- Ag2SiS3 in P2_1/c: DFT (r2SCAN) average volume per atom 21.4 Å3/atom
- intermetallic V2Ga in Cmcm: PET-MAD-S 1.6 (machine-learned potential) average volume per atom 13.6 Å3/atom
- HfZr3O8 in P-4m2: MACE-MPA-0 (machine-learned potential) average volume per atom 11.6 Å3/atom
- Cd4SSe3 in P3m1: Stillinger-Weber (force field) average volume per atom 26.9 Å3/atom
- intermetallic LaCoIn4 in Cmcm: SevenNet-l3i5 (machine-learned potential) average volume per atom 23.5 Å3/atom
- Li2HfF6 (lithium hexafluorohafnate) in P-31m, at 9 GPa: DFT-PBEsol average volume per atom 9.8 Å3/atom [experiment: Li2HfF6 (P-31m) at ambient pressure: volume 11.06 Å³/atom (293 K, diffraction)]
- Mg2Ni10As3P in C2, +1.5% biaxial strain in the (010) plane: CHGNet 0.3.0 (machine-learned potential) average volume per atom 13.2 Å3/atom
- C4H5IN2O in P-1, -3% biaxial strain in the (010) plane: r2SCAN+D3(BJ) average volume per atom 11.4 Å3/atom [experiment: unstrained C4H5IN2O (P-1): volume 12.42 Å³/atom (296 K, diffraction)]
- cadmium tin mercury telluride Cd2Sn2HgTe5 in P1: PET-OMAD-S (machine-learned potential) average volume per atom 28.3 Å3/atom
- HfOCl2 in R3m, at 0.5 GPa: HSE06+D3 average volume per atom 18.3 Å3/atom
- Ba4Zn6TlSiSn8 in I-42m: DFT-PBEsol average volume per atom 25.7 Å3/atom
- intermetallic CoCu2 in I4/mmm: DFT-PBEsol average volume per atom 11.0 Å3/atom